First-principles data

1. bcc V, pressurized to 2.5 GPa: SCAN volume per atom 13 Å³/atom; vs lab value: V (Im-3m) at ambient pressure: volume 13.89 Å³/atom (diffraction)
2. Nb2WMoO8 (space group C2/m): PBE electronic DOS in a window of about ±0.4 eV centered on the Fermi energy 0.454 states/eV per atom, spin polarization near the Fermi level -3.54 %, largest on-site spin moment 0.499 Bohr magnetons
3. ordered Sn0.25Si0.75O2 (space group C2/m), pressurized to 6 GPa: PBEsol d_max from Sn to its first coordination shell 2.019 Å, relative volume change -2.170 %
4. Ba2ZrPbO6 (space group P4/mmm): BLYP volume per atom 17 Å³/atom